Simulation summary

Task: estimate the GGA-PBE result for Pb incorporated on the Bi sublattice (PbBi) (4-fold site) in Pt2Bi3 in P63/mmc, No. 194 (4.17% Pb substitution).
Answer: density of states within about 0.4 eV of the Fermi level 0.494 states/eV per atom

Q: What does RPBE give for the neutral S vacancy (VS) in lead disulfide (PbS2) in I4/mcm, No. 140 (24-atom supercell)?
A: The calculated gap between filled and empty levels is 0.121 eV.

Q: What does SevenNet-0 (machine-learned potential) give for cubic perovskite barium metatitanate?
A: The volume is 13.1 Å³/atom.
When it is measured, the volume is 12.89 Å³/atom (diffraction).

Task: estimate the r²SCAN result for Al3InP2As2 in P1.
Answer: volume 22.8 Å³/atom

Q: What does PET-MAD-S 1.6 (machine-learned potential) give for Al3Pb in Pm-3m?
A: The formation energy is 0.33 eV/atom.

Q: What does GGA-PBE give for the (100) surface plane of hafnium disilicide (HfSi2) in Fddd, No. 70 (3.8 Å thick layer)?
A: The calculated band gap is 0.00 eV.
In the lab, bulk HfSi2 (Cmcm) shows a band gap of 0 eV (metallic, no gap).

Task: estimate the GGA-PBEsol result for Hf5C2N3 in R-3m, No. 166.
Answer: density of states within about 0.2 eV of the Fermi level 0.222 states/eV per atom

Task: estimate the SevenNet-l3i5 (machine-learned potential) result for fcc gold.
Answer: shear modulus (Hill average) 9.84 GPa, Young's modulus (Hill average) 28.85 GPa, elastic constant C11 154.2 GPa, elastic constant C12 131.4 GPa, elastic constant C44 8.95 GPa and Poisson's ratio (Hill average) 0.465
Experiment gives it a shear modulus of 28.5 GPa (polycrystal, hard drawn), a Young's modulus of 78 GPa (fcc), a C11 of 192.44 GPa (single crystal, 296.5 K), a C12 of 162 GPa (cubic, single crystal, 298 K, adiabatic), a C44 of 42 GPa (cubic, single crystal, 296.5 K) and a Poisson's ratio of 0.42.

Q: What does GGA-PBE give for N incorporated on the O sublattice (NO) (next to 1 Ge) in Hf2GeSiO8 in I-4, No. 82 (12.5% N substitution)?
A: The lattice constant a is 4.849 Å, the lattice constant c is 10.61 Å, the mean distance from the doped site to its nearest neighbour is 1.835 Å and the change in volume per atom is 1.695 %.

Q: What does GGA-PBEsol give for a neutral Ge-on-Se antisite (GeSe) (next to 3 Sb) in a sheet of GeSb2Se2Te2 (28-atom supercell) (remark: doubtful)?
A: The work function is 5.48 eV.

Task: estimate the GGA-PBEsol result for a delafossite copper indium oxide(11-20) slab (6.6 Å thick layer).
Answer: surface energy 0.94 J/m2

Q: What does revPBE+D3(BJ) give for a MgZnO2(010) slab in Pmc21, No. 26 (17.0 Å thick layer) (remark: doubtful: it includes the strain energy of another functional's geometry)?
A: The surface energy is 1.52 J/m2.

Task: estimate the r²SCAN result for a 2D slab of Al4TeSeS2.
Answer: mean distance to the nearest neighbour 2.414 Å, height between the outermost atoms 4.980 Å, lattice constant a 3.753 Å, lattice constant b 6.471 Å and mean distance from Al to its 4 nearest neighbours 2.476 Å

Task: estimate the DFT-LDA result for HgIn in R-3m, No. 166.
Answer: density of states within about 0.4 eV of the Fermi level 0.440 states/eV per atom

Q: What does HSE06@PBE give for the (001) surface of rutile SnO2 in P42/mnm (9.6 Å film)?
A: The calculated band gap is 2.25 eV.
Measurements on SnO2 (P42/mnm) find a band gap of 3.7 eV (n-type).

Q: What does SevenNet-0 (machine-learned potential) give for ZrTiN2 in P-6m2, No. 187?
A: The formation energy is -1.64 eV/atom.